First-principles data

| Formula | Space group | System | Theory | Volume [Å³/atom] | expt. |
|---|---|---|---|---|---|
| tistarite (titanium(III) oxide) | - | - | SevenNet-l3i5 (machine-learned potential) | 11 | volume = 10.44 Å³/atom (diffraction) |
| MnP-type iron arsenide | - | at 10 GPa | DFT-PBE | 13 | FeAs (Pnma) at ambient pressure: volume = 13.82 Å³/atom (diffraction) |
| titanium monosilicide (TiSi) | Cmmm, #65 | +4.5% biaxial strain in the (001) plane | DFT-PBE | 15 | - |
| Nb$_5$Ta$_5$Si$_6$ | I$\bar{4}$, #82 | +1.6% biaxial strain in the (001) plane | DFT-PBE | 16 | - |
| CoNi3Si8 | Pm-3m | - | SevenNet-l3i5 (machine-learned potential) | 13 | - |
| TaNbN2 | Pmm2 | +3% biaxial strain in the (001) plane | PET-OMat-S (machine-learned potential) | 12 | - |
| Pb$_4$S$_3$Se | R$\bar{3}$m, #166 | -1% biaxial strain in the (0001) plane | DFT-PBEsol | 26 | - |
| ScTaReZn | F-43m | - | MACE-MPA-0 (machine-learned potential) | 16 | - |
| SnZrMg$_2$O$_6$ | P4/mmm, #123 | - | WC | 13 | - |
| TaSSe | P$\bar{6}$m2, #187 | - | PBE+D3(BJ) | 20 | - |
| SnGeSi$_2$O$_8$ | Cmm2, #35 | - | SevenNet-0+D3(BJ) (machine-learned potential) | 9 | - |
| Nb$_2$Ti$_2$ZrHfN$_6$ | P3m1, #156 | - | MACE-MPA-0 (machine-learned potential) | 11 | - |
| CrK$_3$F$_7$ | P4/mbm, #127 | - | DFT-PBE | 17 | - |
| Sn$_2$Pb$_5$S$_5$Se$_2$ | R3m, #160 | +3% biaxial strain in the (10-10) plane | DFT (LDA) | 26 | - |
| ScGaN2 | R-3m | - | DFT-PBEsol | 10 | - |
| InGaPAs | P-4m2 | - | DFT-PBEsol | 24 | - |